crystal, symmetry, case, functional, remark, result, experiment
Al4As3InP2, R3m, uniaxial [0001] strain of +2%, PET-OMAD-S (machine-learned potential), -, ΔE vs. the undeformed cell 3.353 meV/atom; uniaxial stress (tension positive) 2.347 GPa, -
Ti5CN4, R-3m, on the lattice of Zr5CN4, DFT (PBEsol), -, DOS within ~0.2 eV of E_F 0.566 states/eV per atom, -
GeO4Si, Cmmm, at the lattice parameters of SnSiO4, r2SCAN meta-GGA, -, average nearest-neighbor distance 1.889 Å; average of the 6 shortest interatomic distances from the Ge site 1.970 Å, -
Ge2LaNi2, I4/mmm, -, WC, -, DOS within ~0.2 eV of E_F 0.798 states/eV per atom, -
CoCu2Sn, P4mm, -, r2SCAN meta-GGA, -, DOS within ~0.2 eV of E_F 0.525 states/eV per atom; mean Fermi speed 4.430 10⁵ m/s; spin polarization near the Fermi level -31.34 %; largest local spin magnetic moment μ_spin 1.148 μ_B, -
stannite Ag2S4SnZn, -, -, DFT-LDA, -, calculated smallest direct gap 0.251 eV, -
ZB InP, -, -, DFT (PBE), without LO-TO splitting, highest-frequency Γ mode without LO–TO splitting 285 cm-1, "highest zone-centre phonon = 302 cm⁻¹ (zinc blende, confocal micro-Raman)"
Ag2Li2NbO12Ta3, R3, +1.6% biaxial strain parallel to (0001), PET-OMat-S (machine-learned potential), -, average volume per atom 12.2 A^3/atom, -
Co2FeIn, P4/mmm, -, MACE-MPA-0 (machine-learned potential), without LO-TO splitting, highest-frequency Γ mode without LO–TO splitting 213 cm-1, -
N8Nb3Ti4Zr, R3m, uniaxial [0001] strain of +2%, DFT-LDA, -, mean lateral strain ε_lat -0.641 %, -
PbS, Cmcm, -, HSE06@PBE, -, calculated smallest direct gap 1.735 eV, "PbS (rocksalt, Fm-3m): smallest direct gap = 0.41 eV (300 K, direct)"
CaHf2O6Sr, P4mm, -, MACE-MPA-0+D3(BJ) (machine-learned potential), without LO-TO splitting, highest-frequency Γ mode without LO–TO splitting 812 cm-1, -
LiS6Ti3, P-3m1, +2% biaxial strain parallel to (0001), PBE+D3(BJ), -, strain perpendicular to the (0001) plane -0.764 %, -
AsSbSnZn, R3m, -, PET-OMAD-S (machine-learned potential), -, average volume per atom 27.7 A^3/atom, -
B2 PdZn, Pm-3m, -, r2SCAN meta-GGA, -, average volume per atom 14.0 A^3/atom, PdZn (P4/mmm): volume = 14.06 Å³/atom (diffraction)
B2PSb, R3m, -, r2SCAN meta-GGA, -, electron band mass 0.31 m₀, -